Computed values

InGa3Se3S (space group P3m1)
functional: PET-OMAD-S+D3(BJ) (machine-learned potential)
cell volume per atom: 23.2 Å³/atom

KSrZrNbO₆ (space group P4₂/mmc)
functional: PBEsol
cell volume per atom: 13.4 Å³/atom

α-Mg
functional: RPBE
cell volume per atom: 23.6 Å³/atom
expt.: volume = 23.24 Å³/atom (diffraction)

LiSiNO (space group Pca2₁), -1.2% [010] uniaxial strain
functional: r²SCAN+D3(BJ)-ATM
cell volume per atom: 9.6 Å³/atom

B₇N₄P₃ (space group R3m), +0.75% biaxial strain parallel to (0001)
functional: PBEsol
cell volume per atom: 8.3 Å³/atom

H₂PbMoO₆ (space group R3̄)
functional: PBE
cell volume per atom: 9.7 Å³/atom

ordered InP₀.₅As₀.₅ (space group R3m)
functional: PET-OMAD-S (machine-learned potential)
cell volume per atom: 26.8 Å³/atom

SnCdSe2 (space group R-3m)
functional: PBEsol
cell volume per atom: 24.2 Å³/atom

GeAs₂S₂Te₂ (space group Imm2), under 4 GPa pressure
functional: LDA
cell volume per atom: 22.0 Å³/atom

Ba₄PbZr₅O₁₅ (space group P4/mmm)
functional: r2SCAN
cell volume per atom: 14.8 Å³/atom

face-centered cubic Ru
functional: PBE
cell volume per atom: 13.8 Å³/atom
expt.: Ru (P63/mmc): volume = 13.55 Å³/atom (diffraction)

Ba3ZrTi2O9 (space group Cmmm), +1.6% uniaxial strain along [100]
functional: PBE
cell volume per atom: 13.9 Å³/atom

In4Ga4SSe7 (space group P3m1), at 4 GPa
functional: LDA
cell volume per atom: 23.0 Å³/atom

Al3B3As4P2 (space group Amm2)
functional: PBE+D3(BJ)
cell volume per atom: 19.9 Å³/atom

AlB2-type CrB₂ (space group P6/mmm), under 16 GPa pressure
functional: AM05
remark: doubtful
cell volume per atom: 7.0 Å³/atom
expt.: CrB2 (P6/mmm) at ambient pressure: volume = 7.82 Å³/atom (diffraction)

ordered Cd₀.₅Zn₀.₅Te (space group P4̄m2)
functional: Stillinger-Weber (force field)
cell volume per atom: 31.1 Å³/atom